orthorhombic In3AlO6 (space group Cmc2_1, no. 36)
functional: HSE06
volume: 12 Å³ per atom

rhombohedral InGa6Sb7 (space group R3, no. 146)
functional: PBEsol
volume: 29 Å³ per atom

tetragonal Ti2Ru4Ni2B (space group I4/mmm, no. 139)
functional: BEEF-vdW
volume: 13 Å³ per atom

rhombohedral LaYScAlO6 (space group R3, no. 146)
functional: PBEsol
volume: 12 Å³ per atom

monoclinic Cr2CdC (space group Cm, no. 8), parallel spins
functional: PBEsol
volume: 12 Å³ per atom

trigonal Ni3PdAu4Bi8 (space group P-3m1, no. 164)
functional: PBEsol
volume: 22 Å³ per atom

InAl7As7Sb (space group Cm)
functional: r2SCAN
volume: 24 Å³ per atom

trigonal Zr3Pd4In2 (space group P-3m1, no. 164), pressurized to 3 GPa
functional: MACE-MPA-0 (machine-learned potential)
volume: 18 Å³ per atom

orthorhombic La2Ag2AlInGa4 (space group Pmm2, no. 25)
functional: r²SCAN+rVV10+SOC
volume: 21 Å³ per atom

rhombohedral Fe4CoAl2 (space group R-3m, no. 166)
functional: r2SCAN
remark: doubtful
volume: 12 Å³ per atom

AgSn2Se3 (space group C2/c)
functional: r2SCAN
volume: 24 Å³ per atom

tetragonal UFe2Ge2 (space group I4/mmm, no. 139)
functional: r2SCAN
remark: doubtful
volume: 17 Å³ per atom

CaNiO3 (space group Pm-3m)
functional: HSE12s
volume: 10 Å³ per atom

cubic NO2 (space group Im-3)
functional: r²SCAN+D3(BJ)
volume: 12 Å³ per atom
experiment: volume 12.94 Å³/atom (100 K, diffraction)

C5H6O2 (space group P21/c), at 4.5 GPa
functional: HSE06+D3(BJ)
volume: 7 Å³ per atom
experiment: C5H6O2 (P21/c) at ambient pressure: volume 9.14 Å³/atom (163 K, diffraction)

triclinic C18H12Br4 (space group P-1, no. 2), pressurized to 4 GPa
functional: r²SCAN+D3(BJ)
volume: 10 Å³ per atom

cubic MnAu2Sn (space group Fm-3m, no. 225), uniaxial strain ε = -0.75% along [111]
functional: MACE-MPA-0 (machine-learned potential)
volume: 19 Å³ per atom

trigonal InMnVCl6 (space group P312, no. 149)
functional: PBEsol
volume: 25 Å³ per atom

monoclinic TaSn2S2Se4 (space group C2/m, no. 12)
functional: r²SCAN+rVV10
volume: 24 Å³ per atom

orthorhombic CsKNa2Te2 (space group Pmma, no. 51)
functional: PBEsol
volume: 37 Å³ per atom

CdV2S6 (space group C2/m)
functional: rev-vdW-DF2
volume: 19 Å³ per atom

orthorhombic Na2SiSe3 (space group Cmc2_1, no. 36), (001) plane strained biaxially by -0.5%
functional: PET-OMat-S+D3(BJ) (machine-learned potential)
volume: 27 Å³ per atom

orthorhombic In3N2P (space group Cmc2_1, no. 36)
functional: r2SCAN
volume: 18 Å³ per atom

Ti2Sn (space group P63/mmc)
functional: PET-OMat-S (machine-learned potential)
volume: 18 Å³ per atom
experiment: volume 17.81 Å³/atom (diffraction)

tetragonal W2RuPt (space group P4/mmm, no. 123)
functional: PBEsol
volume: 15 Å³ per atom

tetragonal In4Bi2SeS (space group I-4m2, no. 119)
functional: SevenNet-0 (machine-learned potential)
volume: 28 Å³ per atom

MnFe2PdNi2 (space group Pmmm)
functional: PBEsol
volume: 12 Å³ per atom

Hg2Y3 (space group P4/mmm), at 6 GPa
functional: PBEsol
volume: 24 Å³ per atom

La2CoIr3B4C2 (space group P42/nnm)
functional: r2SCAN
volume: 13 Å³ per atom

orthorhombic AsO2 (space group Pmna, no. 53), pressurized to 3 GPa
functional: vdW-DF-C09
volume: 13 Å³ per atom
experiment: AsO2 (Pnma) at ambient pressure: volume 13.63 Å³/atom (diffraction)

tetragonal Fe7Co5PtNi (space group P4mm, no. 99), pressurized to 10 GPa
functional: EAM (force field)
volume: 11 Å³ per atom

Ba2MgMoO6 (space group Fm-3m)
functional: PBEsol
volume: 13 Å³ per atom